Computed values

crystal & symmetry & case & theory & remark & result & measured \\
\hline
spinel Hf3N4 & - & - & revPBE & - & mean atomic volume 14 Å³ per atom & Hf3N4 (I-43d): volume 10.75 Å³/atom (diffraction) \\
orthorhombic SrAg2 & Imma & neutral Va_Ag, 24 atoms per supercell & DFT (PBEsol) & doubtful: the average over energy may be far from the value at the Fermi level itself, and can even change the other way & near-Fermi-level density of states (DOS, window half-width ≈ 0.4 eV) 0.396 states/eV per atom & - \\
Sn2GeS2Se4 & - & As substituting for Se (site 1 of 4) in a sheet, 8.33% As & DFT (PBE) & doubtful & work function φ 4.7 eV & - \\
NaCl-type ThS & - & (110) slab, 10.0 Å thick layer & r2SCAN meta-GGA & - & work function φ 3.0 eV & ThS (Fm-3m): work function 3.4 eV (Richardson value, A = 100 A/cm2K2, thermionic emission) \\
tetragonal YNi2B2C & I4/mmm & (100) slab, 3.5 Å thick layer & MACE-MPA-0 (machine-learned potential) & - & surface energy 1.9 J/m² & - \\
rhombohedral Sn3PtSe2S6 & R-3m & - & DFT (PBEsol) & - & formation energy from the elements -0.4 eV/atom & - \\
fluorite-type BaCl2 & - & (110) slab, 12.9 Å thick layer & DFT (PBE) & - & ionisation energy 6.1 eV & - \\
Ru3NiPt2Al6 & Cmmm & - & DFT (PBEsol) & - & formation energy from the elements -0.8 eV/atom & - \\
monoclinic HfZr2TiO8 & P2 & F_O (site 2 of 4), 1 of 32 replaced & DFT (PBEsol) & doubtful: the moment doesn't fit the electron count, so bands are partly filled on this k-mesh & net magnetic moment of the simulation cell (spin only) 0.690 μB; largest local magnetic moment (spin contribution) 0.116 μB & - \\
trigonal CdMn3Te4 & P-3m1 & - & PET-OMat-S (machine-learned potential) & not the ground state & mean atomic volume 25 Å³ per atom & - \\
CdGeO3 & R-3c & (11-20) surface, 7.9 Å film & DFT (PBEsol) & - & ionisation energy 6.6 eV & - \\
orthorhombic SnHf2SiO8 & Imm2 & - & SevenNet-l3i5 (machine-learned potential) & - & Voigt–Reuss–Hill shear modulus 93.09 GPa; aggregate Young's modulus Y (VRH) 242.1 GPa; highest Gamma-point phonon wavenumber of the calculated cell 808.2 1/cm; mixing enthalpy with respect to Immm SnSi3O8 and Immm SnHf3O8 61.45 meV atom⁻¹; ν (Hill average) 0.300; polycrystalline longitudinal sound velocity 6.548 km s⁻¹ & - \\
orthorhombic Ti & Cmmm & Sc_Ti (14-fold site), biaxial ε_∥ = +3% on (10-10), doping level 1/36 & DFT (PBE) & - & lattice constant a 4.717 angstrom; unit-cell parameter b 7.810 angstrom; c-axis lattice parameter 2.916 angstrom; mean dopant–neighbour distance over the 14 closest atoms 3.057 angstrom; relative change in volume per atom 0.465 % & - \\
triclinic Al5InAs2P4 & P1 & - & DFT (PBE) & doubtful: it includes the strain energy of another functional's geometry & formation energy from the elements -0.5 eV/atom & - \\
rhombohedral Sn2S3Te & R-3m & Cl_Te, 1 of 4 replaced & DFT (PBEsol) & - & calculated HOMO-LUMO gap 0.000 eV & - \\
WMo & C2/m & - & PET-MAD-S 1.6 (machine-learned potential) & - & mean atomic volume 16 Å³ per atom & - \\
cubic TiNbRu2 & Fm-3m & - & DFT (PBEsol) & - & near-Fermi-level density of states (DOS, window half-width ≈ 0.4 eV) 1.108 states/eV per atom & - \\
hexagonal ScCu2N2Cl & P-6m2 & (11-20) slab, 6.3 Å thick layer & r2SCAN meta-GGA & - & mean nearest-neighbour (NN) spacing 1.997 angstrom; vertical distance between the film's topmost and bottommost nuclei 6.155 angstrom; shortest nearest-neighbor distance 1.889 angstrom & - \\
orthorhombic BaSrHf2O6 & Cmmm & neutral Va_O (site 1 of 2), supercell size: 30 atoms, reference: pure elements & MACE-MPA-0 (machine-learned potential) & - & formation enthalpy 6.5 eV & - \\
orthorhombic ZrTiSi2 & Pmn21 & (100) slab, 3.7 Å thick layer & DFT (PBE) & doubtful: it includes the strain energy of another functional's geometry & surface energy 2.0 J/m² & - \\
ferroelectric LiTaO3 & - & (11-20) slab, 10.3 Å thick layer & DFT (PBEsol) & - & CBM depth below vacuum 3.4 eV & - \\
rhombohedral GaAlNAs & R3m & (11-20) slab, 7.0 Å thick layer & DFT (PBEsol) & - & ionisation energy 4.9 eV & - \\
Ga2SbBi & R3m & - & DFT (PBE) & - & mean atomic volume 32 Å³ per atom & - \\
trigonal LuSc2N3 & P-3m1 & (10-10) slab, 8.4 Å thick layer & DFT (PBE) & - & near-Fermi-level density of states (DOS, window half-width ≈ 0.2 eV) 0.281 states/eV per atom & - \\